Simulation summary

monoclinic ordered Sn<sub>0.25</sub>Si<sub>0.75</sub>O<sub>2</sub> (#5), -1.5% biaxial strain in the (001) plane by PBEsol -> lattice parameter along the a axis 7.109 Å, cell length b 7.071 Å, lattice constant c 7.240 Å, ρ 3.020 g/cm³, average nearest-neighbor distance 1.652 Å, minimum first-shell distance around O 1.619 Å
orthorhombic MnCoPd<sub>2</sub> (#47) by PBE -> lattice parameter along the a axis 2.769 Å, cell length b 3.721 Å, lattice constant c 5.468 Å, ρ 9.631 g/cm³, average nearest-neighbor distance 2.681 Å
hexagonal Li<sub>8</sub>GeO<sub>6</sub> (#185) by LDA -> lattice parameter along the a axis 5.386 Å, lattice constant c 10.51 Å, ρ 2.821 g/cm³, average nearest-neighbor distance 1.852 Å, minimum first-shell distance around O 1.743 Å, longest O–neighbour distance in the first coordination sphere 2.182 Å [experimental value: a = 5.501, c = 10.722 Å (diffraction)]
trigonal Nb<sub>2</sub>W<sub>2</sub>S<sub>7</sub>Se (#156) by PBE+D3(BJ) -> lattice parameter along the a axis 3.235 Å, lattice constant c 24.20 Å, ρ 6.487 g/cm³, average nearest-neighbor distance 2.445 Å, minimum first-shell distance around Se 2.573 Å, longest Se–neighbour distance in the first coordination sphere 2.573 Å
LaY (P-6m2), at 4 GPa by LDA -> lattice parameter along the a axis 3.437 Å, lattice constant c 5.600 Å, ρ 6.604 g/cm³, average nearest-neighbor distance 3.432 Å, shortest distance between yttrium and a neighbouring atom 3.432 Å
MoReS2Te2 (P3m1), +1.5% biaxial strain in the (0001) plane by PBE+D3(BJ) -> lattice parameter along the a axis 3.331 Å, lattice constant c 25.68 Å, ρ 8.094 g/cm³, average nearest-neighbor distance 2.536 Å, minimum first-shell distance around Mo 2.442 Å, longest Mo–neighbour distance in the first coordination sphere 2.695 Å
rhombohedral Ga<sub>3</sub>AlP<sub>3</sub>As (#160), +1% biaxial strain in the (0001) plane by PBEsol -> lattice parameter along the a axis 3.926 Å, lattice constant c 37.94 Å, ρ 3.974 g/cm³, average nearest-neighbor distance 2.372 Å, minimum first-shell distance around As 2.424 Å, longest As–neighbour distance in the first coordination sphere 2.449 Å
GeGa2Te4 (R3m) by rev-vdW-DF2 -> lattice parameter along the a axis 4.074 Å, lattice constant c 39.59 Å, ρ 6.324 g/cm³, average nearest-neighbor distance 2.802 Å, minimum first-shell distance around Ga 2.740 Å, longest Ga–neighbour distance in the first coordination sphere 3.049 Å
WMoS2Se2 (Cm), +1% biaxial strain in the (100) plane by PBE+D3(BJ) -> lattice parameter along the a axis 25.40 Å, cell length b 3.245 Å, lattice constant c 5.617 Å, ρ 7.371 g/cm³, average nearest-neighbor distance 2.452 Å, minimum first-shell distance around Mo 2.411 Å
orthorhombic PbSnSTe (#38) by rev-vdW-DF2 -> lattice parameter along the a axis 4.490 Å, cell length b 4.373 Å, lattice constant c 11.99 Å, ρ 6.848 g/cm³, average nearest-neighbor distance 2.820 Å
Ca2N (R-3m) by PBE+D3(BJ) -> lattice parameter along the a axis 3.567 Å, lattice constant c 18.78 Å, ρ 2.266 g/cm³, average nearest-neighbor distance 2.412 Å [experimental value: a = 3.627, c = 18.972 Å (298 K, diffraction)]
orthorhombic CaZrPd<sub>2</sub>Pb (#65), at 2 GPa by PBEsol -> lattice parameter along the a axis 10.52 Å, cell length b 10.98 Å, lattice constant c 3.493 Å, ρ 9.073 g/cm³, average nearest-neighbor distance 2.782 Å, minimum first-shell distance around Pb 2.989 Å
hexagonal Y<sub>2</sub>Fe<sub>3</sub>Co<sub>5</sub>B<sub>2</sub> (#191) by PBE -> lattice parameter along the a axis 5.019 Å, lattice constant c 13.84 Å
trigonal ordered GaAs<sub>0.875</sub>P<sub>0.125</sub> (#156) by PBEsol -> lattice parameter along the a axis 3.969 Å, lattice constant c 26.16 Å, ρ 5.180 g/cm³, average nearest-neighbor distance 2.429 Å, minimum first-shell distance around Ga 2.370 Å, longest Ga–neighbour distance in the first coordination sphere 2.460 Å
CoNiGeSi (Pm) by PBEsol -> lattice parameter along the a axis 5.243 Å, cell length b 3.208 Å, lattice constant c 5.835 Å, ρ 7.389 g/cm³, average nearest-neighbor distance 2.282 Å, ∠(a, c) of the conventional cell 90.27 °
cubic ordered Sr<sub>0.25</sub>Ca<sub>0.75</sub>F<sub>2</sub> (#221), +3% uniaxial strain along [111] by PBEsol -> lattice parameter along the a axis 5.537 Å, ρ 3.524 g/cm³, average nearest-neighbor distance 2.366 Å, minimum first-shell distance around F 2.357 Å, longest F–neighbour distance in the first coordination sphere 2.850 Å, mean transverse strain ε<sub>trans</sub> -0.949 %
hexagonal lanthanum trichloride, at 6 GPa by r2SCAN -> lattice parameter along the a axis 7.078 Å, lattice constant c 4.344 Å, ρ 4.322 g/cm³, average nearest-neighbor distance 2.847 Å, minimum first-shell distance around Cl 2.847 Å, longest Cl–neighbour distance in the first coordination sphere 2.909 Å [experimental value: LaCl3 (P63/m) at ambient pressure: density 3842 kg/m³ (298 K); LaCl3 (Y(OH)3 type, P63/m) at ambient pressure: a = 7.48, c = 4.38 Å]
monoclinic Ga<sub>5</sub>AlSb<sub>6</sub> (#8) by PBEsol -> lattice parameter along the a axis 14.36 Å, cell length b 4.332 Å, lattice constant c 12.24 Å, ρ 5.331 g/cm³, average nearest-neighbor distance 2.649 Å, ∠(a, c) of the conventional cell 115.2 °
rhombohedral In<sub>4</sub>Ga<sub>3</sub>PAs<sub>6</sub> (#160), -0.5% uniaxial strain along [0001] by PBE -> lattice parameter along the a axis 4.227 Å, lattice constant c 72.18 Å, ρ 5.125 g/cm³, average nearest-neighbor distance 2.544 Å, minimum first-shell distance around In 2.570 Å, longest In–neighbour distance in the first coordination sphere 2.669 Å
monoclinic TaVO<sub>5</sub> (#11) by PBEsol -> lattice parameter along the a axis 3.913 Å, cell length b 3.723 Å, lattice constant c 12.38 Å, ρ 5.742 g/cm³, average nearest-neighbor distance 1.797 Å, ∠(a, c) of the conventional cell 90.01 °
rhombohedral Cs<sub>4</sub>CdNi<sub>3</sub>F<sub>12</sub> (#166) by PBE+U -> lattice parameter along the a axis 6.301 Å, lattice constant c 30.44 Å [experimental value: a = 6.21, c = 30 Å (diffraction)]
orthorhombic BaScInSi<sub>2</sub> (#65), +1.2% biaxial strain in the (001) plane by PBE -> lattice parameter along the a axis 11.11 Å, cell length b 12.20 Å, lattice constant c 3.752 Å, ρ 4.615 g/cm³, average nearest-neighbor distance 2.802 Å, minimum first-shell distance around Sc 2.781 Å
rhombohedral tin(IV) oxide (#155) by PBE -> lattice parameter along the a axis 9.508 Å, lattice constant c 9.307 Å, ρ 3.091 g/cm³, average nearest-neighbor distance 1.962 Å [experimental value: SnO2 (cassiterite, P42/mnm): density 6.95 g/cm³ (single crystal)]
orthorhombic Sn<sub>2</sub>CTe<sub>6</sub> (#21), at 3 GPa by PBE (remark: doubtful: the k-mesh, or the interpolation on it, may be too coarse) -> lattice parameter along the a axis 6.297 Å, cell length b 14.37 Å, lattice constant c 7.758 Å, longest Te–neighbour distance in the first coordination sphere 2.809 Å
cubic gold (#229) by PBE -> lattice parameter along the a axis 3.320 Å, mean Au-site bond distance (CN = 8) 2.875 Å
trigonal KAlSiO<sub>4</sub> (#159), -1% biaxial strain in the (0001) plane by PBEsol -> lattice parameter along the a axis 5.106 Å, lattice constant c 8.832 Å, ρ 2.634 g/cm³, average nearest-neighbor distance 1.827 Å, minimum first-shell distance around Al 1.742 Å, longest Al–neighbour distance in the first coordination sphere 1.749 Å [experimental value: unstrained KAlSiO4 (P31c): a = 5.157, c = 8.706 Å (diffraction); unstrained KAlSiO4 (kaliophyllite): density 2.61 g/cm³ (specific gravity)]
paraelectric LiNbO3 (R-3c), +0.5% biaxial strain in the (11-20) plane by PBE -> lattice parameter along the a axis 5.240 Å, lattice constant c 13.87 Å, ρ 4.486 g/cm³, average nearest-neighbor distance 1.994 Å, minimum first-shell distance around Nb 1.997 Å, longest Nb–neighbour distance in the first coordination sphere 2.003 Å [experimental value: unstrained LiNbO3 (R-3c): a = 5.138, c = 13.499 Å (diffraction); unstrained LiNbO3 (R3c): density 4.7 g/cm³ (single crystal, Li-deficient)]
orthorhombic IrWO<sub>5</sub> (#38), -0.8% biaxial strain in the (001) plane by r2SCAN -> lattice parameter along the a axis 3.750 Å, cell length b 3.899 Å, lattice constant c 12.44 Å, ρ 8.331 g/cm³, average nearest-neighbor distance 1.884 Å, minimum first-shell distance around O 1.788 Å
tetragonal SrNi<sub>2</sub>Ge<sub>2</sub> (#139) by PBE -> lattice parameter along the a axis 4.194 Å, lattice constant c 10.33 Å, ρ 6.405 g/cm³, average nearest-neighbor distance 2.566 Å, minimum first-shell distance around Sr 3.302 Å, longest Sr–neighbour distance in the first coordination sphere 4.194 Å [experimental value: a = 4.16, c = 10.187 Å (ThCr2Si2-type body-centered tetragonal, X-ray powder diffraction)]
monoclinic ZrGeSi<sub>4</sub>N<sub>8</sub> (#6), +2% uniaxial strain along [001] by PBE -> lattice parameter along the a axis 7.917 Å, cell length b 3.027 Å, lattice constant c 8.117 Å, ρ 3.798 g/cm³, average nearest-neighbor distance 1.778 Å, minimum first-shell distance around Ge 1.883 Å
TiO2 (P6422), -2% biaxial strain in the (0001) plane by PBEsol -> lattice parameter along the a axis 5.594 Å, lattice constant c 6.434 Å, ρ 2.281 g/cm³, average nearest-neighbor distance 1.803 Å, minimum first-shell distance around O 1.803 Å, longest O–neighbour distance in the first coordination sphere 1.803 Å [experimental value: unstrained TiO2 (rutile, P42/mnm): density 4.23 g/cm³ (from specific gravity)]
monoclinic CuAl<sub>3</sub> (#12), -1.2% uniaxial strain along [100] by PBEsol -> lattice parameter along the a axis 8.873 Å, cell length b 2.809 Å, lattice constant c 4.812 Å, ρ 4.080 g/cm³, average nearest-neighbor distance 2.641 Å, minimum first-shell distance around Cu 2.628 Å